[GGA-PBEsol] C11b Hf₂Cu, uniaxially strained by +2.4% along [001] (remark: without LO-TO splitting): top zone-centre optical mode = 157 cm⁻¹
[GGA-PBEsol] Ag₂SeBr₆ (space group Fm3̄m, #225): directionally averaged hole effective mass (harmonic mean) = 0.899 m0
[r2SCAN meta-GGA] sodium aluminum fluoride (space group Fm3̄m, #225): CBM effective mass = 0.58 m0
[r2SCAN+SOC] double perovskite LiSr₂ReO₆ (space group Fm3̄m, #225), uniaxially strained by +1% along [111]: CBM effective mass = 1.03 m0
[GGA-PBE] Fe₂GaN₃ (space group Imm2, #44): longest N bond length in the first coordination shell = 1.996 Å
[r2SCAN meta-GGA] TaSiC₂ (space group P6₃mc, #186): average volume per atom = 12.3 Å3/atom
[GGA-PBEsol] ZrMoN₂ (space group P6̄m2, #187), (0001) biaxial strain, ε = -1.5%: average volume per atom = 10.6 Å3/atom
[MACE-MPA-0 (machine-learned potential)] BaB₂ZrO₆ (space group R3̄, #148): average volume per atom = 13.7 Å3/atom; vs observed: BaB2ZrO6 (R3c): volume = 13.07 Å³/atom (diffraction)
[GGA-PBE] PdPtAu₂ (space group P6̄m2, #187): average volume per atom = 16.7 Å3/atom
[GGA-PBE] InBAs₂ (space group P4̄m2, #115), (001) biaxial strain, ε = +4.5%: average volume per atom = 22.0 Å3/atom
[RPBE] scandium tantalate (space group C2/c, #15) (remark: doubtful: it includes the strain energy of another functional's geometry): ΔE (vs. P4̄m2 phase) = -102.4 meV atom⁻¹
[SevenNet-l3i5 (machine-learned potential)] VZrTi₂N₄ (space group C2/m, #12) (remark: without LO-TO splitting): top zone-centre optical mode = 636 cm⁻¹
[MS2] antifluorite magnesium stannide: average volume per atom = 25.8 Å3/atom; vs observed: volume = 25.80 Å³/atom (diffraction)
[PET-OMat-S (machine-learned potential)] GeSiO₄ (space group I4̄, #82), uniaxially strained by +1% along [001]: elastic strain energy = 0.241 meV atom⁻¹, uniaxial stress (tension positive) = 0.505 GPa
[r2SCAN meta-GGA] zinc fluoride (space group Fm3̄m, #225): average volume per atom = 10.3 Å3/atom; vs observed: ZnF2 (P42/mnm): volume = 11.56 Å³/atom (diffraction)
[GGA-PBE] cadmium chloride, freestanding sheet: lattice parameter a = 3.902 Å, mean distance to the closest neighbouring atom = 2.676 Å, height difference Δz between the highest and lowest atoms = 2.889 Å
[r2SCAN meta-GGA] Cu₂InAlO₄ (space group P3̄m1, #164): shear modulus (VRH average) = 52.22 GPa, isotropic Young's modulus in the Voigt–Reuss–Hill (VRH) scheme = 141.1 GPa, elastic stiffness constant C11 = 211.2 GPa, elastic stiffness constant C12 = 91.81 GPa, elastic stiffness constant C13 = 110.0 GPa
[GGA-PBE] cubic SrTiO3 (space group Pm-3m), +3% biaxial strain in the (001) plane: lowest zone-center optical phonon frequency (negative if imaginary) = -262.7 cm⁻¹, mean high-frequency relative permittivity = 6.381; vs observed: unstrained SrTiO3 (perovskite, Pm-3m): electronic permittivity = 5.2
[SevenNet-l3i5 (machine-learned potential)] MgSnZn₂O₄ (space group P3m1, #156): elastic stiffness constant C11 = 134.2 GPa, elastic stiffness constant C12 = 64.28 GPa, elastic stiffness constant C13 = 44.49 GPa, elastic stiffness constant C33 = 144.3 GPa, elastic stiffness constant C44 = -2.56 GPa
[GGA-PBEsol] ZrSnSe₂Te₂ (space group P2/m, #10): theoretical band gap Eg = 0.00 eV
[PBE0@PBE] potassium niobate (space group Pm3̄m, #221): theoretical band gap Eg = 4.09 eV
[PET-OMat-S (machine-learned potential)] FeCo₃PtNi₃ (space group P4mm, #99), uniaxially strained by +1% along [001]: elastic strain energy = 0.522 meV atom⁻¹, uniaxial stress (tension positive) = 1.431 GPa
[SevenNet-l3i5 (machine-learned potential)] Zr₄NbO₁₀ (space group Immm, #71): ΔHf = -3.05 eV atom⁻¹
[GGA-PBE] BaTiO3 (space group Amm2), +3% uniaxial strain along [100]: CBM effective mass = 0.85 m0; vs observed: unstrained BaTiO3 (phase not stated): electron mass = 10 m_e (smallest effective mass, slightly oxygen-deficient)
[DFT-LDA] In₂GaP₃ (space group Imm2, #44), uniaxial strain ∥ [001]: -2.4%, transverse dimensions constant: theoretical band gap Eg = 0.81 eV
[HSE06@PBE] hydrogen sulfide (space group P4₂nm, #102): theoretical direct band gap = 5.758 eV
[PBE+D3] Sn₂GeSi₃N₈ (space group Pm, #6): CBM effective mass = 0.32 m0
[r2SCAN+SOC] InAlC (space group F4̄3m, #216): ΔHf = 1.18 eV atom⁻¹
[GGA-PBE] In₂AsSb (space group P4/mmm, #123): theoretical band gap Eg = 0.00 eV; vs observed: InAs0.50Sb0.50 (alloy, zinc blende, F-43m): band gap = 0.11 eV (film, 5 K, magneto-infrared transmission)
[rev-vdW-DF2] theophrastite (H₂NiO₂): average volume per atom = 7.6 Å3/atom; vs observed: volume = 7.80 Å³/atom (293 K, diffraction)
[GGA-PBE] Ta2MoS8 (space group Cmmm): DOS within ~0.4 eV of EF = 0.532 states/eV per atom
[CHGNet 0.3.0 (machine-learned potential)] Cd2SSe (space group R-3m): average volume per atom = 22.4 Å3/atom